DFT (PBE) gives YLuO3 (P3m1) (+3.6% biaxial strain in the (0001) plane, other dimensions held) a lowest optical phonon at the zone centre (negative if imaginary) of 104.4 cm⁻¹, a mean electronic relative permittivity of 4.373, a long-wavelength refractive index (mean over directions) of 2.091 and a birefringence (extraordinary less ordinary index) of -0.022.

PBE+U predicts that Co4La8O17 (C2, No. 5) has a volume of 13 Å³/atom.

DFT (PBE) gives an ultrathin sheet of SnVSe3S (biaxial strain ε∥ = -0.8%) a work function of 5.4 eV.

DFT (PBEsol) predicts that VTiO4 (Cmmm, No. 65) (at the lattice parameters of CrVO4) has a magnetic moment of 0.2 μB/atom.

DFT (PBE) gives Nb2Hg2O7 (Fd-3m, No. 227) (remark: without LO-TO splitting) a highest zone-center phonon of 853 cm-1.

DFT (PBEsol) gives Fe6PtNi (P4/mmm) (+0.75% uniaxial strain along [110]) a density of states within about 0.2 eV of the Fermi level of 0.979 states/eV per atom, a spin polarisation near the Fermi level of -56.46 %, a largest spin moment on one atom of 2.700 μB, an energy relative to the unstrained cell of 0.151 meV/atom and a uniaxial stress, positive in tension of 0.416 GPa.

DFT-LDA gives TlCdAg2 (Pmm2, No. 25) a calculated band gap of 0.0 eV.

DFT (r2SCAN) predicts that VTi2HfO8 (Pm, No. 6) has a lattice constant a of 4.615 Å, a lattice constant b of 3.043 Å, a lattice constant c of 9.240 Å, a density of 5.798 g/cm³, a mean distance to the nearest neighbour of 1.917 Å and a β of the conventional cell of 90.06 °.

PBE+D3(BJ) predicts that VInTe4 (P2/m, No. 10) ((001) in-plane biaxial strain of +2.25%, no out-of-plane cell relaxation) has a density of states within about 0.2 eV of the Fermi level of 0.770 states/eV per atom, a spin polarisation near the Fermi level of 18.46 %, a largest spin moment on one atom of 1.053 μB, an energy relative to the unstrained cell of 6.126 meV/atom and a mean in-plane stress, positive in tension of 1.562 GPa.

rVV10 predicts that ZnPbO2 (P4mm, No. 99) has a volume of 17 Å³/atom.

DFT-LDA predicts that ZnSnSSe (P-6m2, No. 187) (under 1 GPa) has a calculated smallest direct gap of 1.124 eV.

GFN1-xTB (tight binding) gives WZ gallium monoarsenide a volume of 24 Å³/atom. When GaAs (F-43m) is measured, the volume is 22.59 Å³/atom (diffraction).